Within EAM (force field), PtNiCo₂ (C2/m, #12) is found to have a bulk elastic modulus of 194 GPa. Within PBE, Mg3SeTe2 (P3m1) is found to have an electron effective mass m* of 0.19 m0. Within rigid-ion Morse (force field), Ba3ZrTi2O9 (P4mm) (+2% biaxial strain in the (001) plane, other dimensions held) (remark: doubtful) is found to have an E_strain of 12.18 meV/atom and a half-trace of the in-plane stress tensor (compression negative) of 6.803 GPa. Within LDA, InS (I4/mcm, #140) (+1.5% uniaxial strain parallel to [001]) is found to have a computed direct gap E_g,dir of 0.234 eV. In experiments on unstrained InS (orthorhombic, Pnnm), the smallest direct gap is 2.58 eV (single crystal, 10 K, optical absorption). Within PBEsol, ZnSe ((001) in-plane biaxial strain of +2.4%) is found to have a computed band gap of 1.04 eV. Experiment gives unstrained ZnSe (F-43m) a band gap of 2.6 eV (300 K). Within PBE, HfNb3O8 (C2/m) is found to have an E_form of -2.75 eV/atom. Na₂La₂Si₃O₁₀ (I4/mmm, #139) ((001) in-plane biaxial strain of -2.4%) was studied in B3LYP, where its computed direct gap E_g,dir equals 5.427 eV. Na₂H₂SbCl (Pm, #6) (under an applied pressure of 3 GPa) was studied in PBE, where its atomic volume equals 18.8 Å^3/atom. La₂ScAlO₆ (C2/m, #12) (+3% (100) biaxial strain, out-of-plane dimension fixed) was studied in LDA, where its harmonic mean of the directional hole effective masses equals 1.499 m0, its E_strain equals 28.42 meV/atom and its half-trace of the in-plane stress tensor (compression negative) equals 12.38 GPa. Within PBE, Ba3HfTi2O9 (P4/mmm) (-1% uniaxial strain along [001]) (remark: doubtful) is found to have a harmonic mean of the directional hole effective masses of 1.283 m0. MgCdZnO₃ (P3m1, #156) ((0001) in-plane biaxial strain of -2%) was studied in PBE, where its electron effective mass m* equals 0.21 m0. Cu₂Ga₂S₃Se (Pc, #7) was studied in PBEsol, where its atomic volume equals 19.0 Å^3/atom. Within PBEsol, AgMg₂GaS₄ (Pmn2₁, #31) is found to have a harmonic mean of the directional hole effective masses of 0.862 m0. Within r2SCAN, AlYO₃ (P3m1, #156) is found to have a computed direct gap E_g,dir of 3.782 eV. Mn₂SnMoO₇ (Cm, #8) was studied in LDA, where its shortest Sn–X distance (X in the first shell) equals 1.953 Å and its maximum first-shell bond length around tin equals 2.249 Å. Within PBEsol, a 2D form of MoSSe is found to have a computed direct gap E_g,dir of 1.688 eV. Within r2SCAN, TaNbW₅Mo (R3m, #160) ((0001) in-plane biaxial strain of +1.6%) is found to have a mean density of states in a window of roughly ±0.2 eV centred on E_F of 0.381 states/eV per atom, an E_strain of 11.30 meV/atom and a half-trace of the in-plane stress tensor (compression negative) of 7.098 GPa. A 2D form of ZrSnSe₄ was studied in PBEsol, where its a-axis lattice constant equals 3.708 Å, its unit cell dimension b equals 6.697 Å, its average nearest-neighbor distance equals 2.685 Å and its thickness between the outermost atoms equals 3.199 Å. Na2ZnSiO4 (Pc) (-1.2% biaxial strain in the (001) plane) was studied in PBE, where its E_strain equals 1.059 meV/atom and its half-trace of the in-plane stress tensor (compression negative) equals -0.943 GPa. Within r2SCAN, KScZr2O6 (Amm2) is found to have an atomic volume of 14.1 Å^3/atom. Within vdW-DF, HgSiO₃ (C2/m, #12) is found to have an electron effective mass m* of 0.31 m0. Within LAK, Co8Ge5Si3 (R3) (at 9 GPa) is found to have an atomic volume of 11.3 Å^3/atom. Within PBEsol, Ca₂HfZrO₆ (P4/mmm, #123) is found to have a lowest zone-center optical phonon frequency (negative if imaginary) of -174.4 1/cm. LiAlI4 (P-4m2) was studied in PBE0, where its computed direct gap E_g,dir equals 1.404 eV.